{"formula": "MoHfTe₄", "case": "2D slab", "xc": "HSE06 hybrid DFT", "electron work function [eV]": 5.20}
{"formula": "Ni₃FeB₂", "sg": "#42", "case": "under uniaxial strain of +3% in the [010] direction, other dimensions fixed", "xc": "AM05", "remark": "not the ground state", "magnetic moment [μ_B/atom]": 0.37}
{"formula": "Bi₂AsS₃", "sg": "#164", "case": "pressurized to 1 GPa", "xc": "DFT-LDA", "remark": "doubtful", "DOS at E_F [states/eV per atom]": 0.504}
{"formula": "GaInSc₂S₆", "sg": "#8", "case": "(001) biaxial strain, ε = -2%", "xc": "DFT (PBEsol)", "calculated energy band gap [eV]": 1.26}
{"formula": "SnSi9", "sg": "I-4m2", "case": "-1% uniaxial strain along [001]", "xc": "GFN1-xTB (tight binding)", "lowest zone-center optical phonon frequency (negative if imaginary) [cm⁻¹]": 52.67}
{"formula": "Ga3P2Sb", "sg": "P3m1", "xc": "DFT (PBEsol)", "E_form [eV atom⁻¹]": -0.24}
{"formula": "GaAl2Sb3", "sg": "I-4m2", "xc": "DFT (PBEsol)", "bulk modulus K [GPa]": 53}
{"formula": "WMo₃S₈", "sg": "#44", "case": "(010) biaxial strain, ε = -1%", "xc": "r2SCAN+D3(BJ)", "unit-cell edge length a [Å]": 3.138, "lattice parameter b [Å]": 24.77, "c [Å]": 5.435, "density ρ [g/cm^3]": 5.725, "mean NN distance [Å]": 2.393, "shortest S–neighbor distance in the first coordination shell [Å]": 2.391}
{"formula": "BiSbTe₃", "case": "2D slab", "xc": "DFT (PBE)", "calculated lowest direct bandgap [eV]": 1.043}
{"formula": "AlGa₅N₄P₂", "sg": "#8", "case": "(001) biaxial strain, ε = +2%", "xc": "MACE-MPA-0 (machine-learned potential)", "average volume per atom [A^3/atom]": 14.5}
{"formula": "LiNbO3-type FeInO₃", "sg": "#161", "xc": "LAK", "remark": "not the ground state; doubtful: it includes the strain energy of another functional's geometry", "E_form [eV atom⁻¹]": -1.87}
{"formula": "VTiC₂", "sg": "#166", "xc": "DFT (PBEsol)", "E_form [eV atom⁻¹]": -0.71}
{"formula": "MnNbB₂", "sg": "#38", "case": "FM state", "xc": "r2SCAN meta-GGA", "calculated energy band gap [eV]": 0.00}
{"formula": "Ge₂SSe", "sg": "#11", "case": "[100] axis strained uniaxially by -0.8%", "xc": "PW91", "calculated energy band gap [eV]": 0.88, "experiment": "unstrained Ge2SSe (alloy, Pnma): band gap 1.28 eV (optical absorption)"}
{"formula": "lutetium tantalate", "sg": "#14", "xc": "r2SCAN+rVV10", "remark": "doubtful", "hole eff. mass (directional harmonic avg.) [m₀]": 2.734}
{"formula": "CoNiB", "sg": "#69", "xc": "DFT-LDA", "magnetic moment [μ_B/atom]": 0.16}
{"formula": "Ni₄Cs₂O₇", "sg": "#162", "xc": "PBE+U", "magnetic moment [μ_B/atom]": 0.00}
{"formula": "Li₄PCl", "sg": "#166", "case": "(0001) biaxial strain, ε = +1%", "xc": "DFT (PBEsol)", "remark": "doubtful", "hole eff. mass (directional harmonic avg.) [m₀]": 0.468}
{"formula": "Ni₃PtSi₄", "sg": "#6", "case": "(001) biaxial strain, ε = +1.5%", "xc": "GFN1-xTB (tight binding)", "remark": "doubtful: it relaxed to a cell whose proportions differ from the given one's by over 8%", "strain energy E_s [meV per atom]": 1.642, "mean biaxial stress (tension positive) [GPa]": 1.249}
{"formula": "Sr3Ge2As4", "sg": "P21/c", "case": "-2% biaxial strain in the (001) plane", "xc": "DFT (PBEsol)", "average volume per atom [A^3/atom]": 26.2, "experiment": "unstrained Sr3Ge2As4 (P21/c): volume 27.21 Å³/atom (diffraction)"}
{"formula": "bismuth telluride", "case": "2D slab", "xc": "HSE06@PBE", "ionization potential (IP) [eV]": 5.69}
{"formula": "GeTiO₃", "sg": "#38", "xc": "r2SCANh", "calculated lowest direct bandgap [eV]": 3.355}
{"formula": "InAl3O6", "sg": "Cm", "case": "on the lattice of GaAl3O6", "xc": "DFT (PBE)", "mean NN distance [Å]": 1.823, "mean distance between the indium site and the 4 closest atoms [Å]": 1.964}
{"formula": "ZrSn2S6", "case": "sheet", "xc": "HSE06@PBE", "EA [eV]": 5.40}
{"formula": "GeSb₂Se₂Te₂", "case": "2D slab, in-plane uniaxial ε = -1%, ⊥ shortest lattice translation", "xc": "HSE06@PBE", "remark": "doubtful", "ionization potential (IP) [eV]": 4.68}
{"formula": "alpha-silicon nitride", "case": "under biaxial strain of +2.4% in the (101̄0) plane, other dimensions fixed", "xc": "GFN1-xTB (tight binding)", "conduction-band effective mass [m₀]": 0.94, "experiment": "Si3N4 (amorphous): electron mass 0.5 m_e (film, approximate value)"}
{"formula": "HgCdTe₂", "sg": "#156", "xc": "DFT (PBE)", "lowest zone-center optical phonon frequency (negative if imaginary) [cm⁻¹]": 16.42}
{"formula": "GeSnS₂", "sg": "#28", "xc": "mBJ", "hole eff. mass (directional harmonic avg.) [m₀]": 0.364}
{"formula": "Al₂PSb", "sg": "#160", "xc": "DFT (PBE)", "lowest zone-center optical phonon frequency (negative if imaginary) [cm⁻¹]": 74.54}
{"formula": "SnSi₂C₃", "sg": "#8", "case": "under biaxial strain of +1.5% in the (001) plane, other dimensions fixed", "xc": "DFT (PBE)", "hole eff. mass (directional harmonic avg.) [m₀]": 0.434, "strain energy E_s [meV per atom]": 7.667, "mean biaxial stress (tension positive) [GPa]": 6.395}
{"formula": "Al5PAs4", "sg": "R3m", "case": "on the lattice of Ga5PAs4", "xc": "r2SCAN meta-GGA", "calculated lowest direct bandgap [eV]": 2.618}
{"formula": "TiSnSr₂O₆", "sg": "#25", "xc": "DFT (PBE)", "average volume per atom [A^3/atom]": 13.1}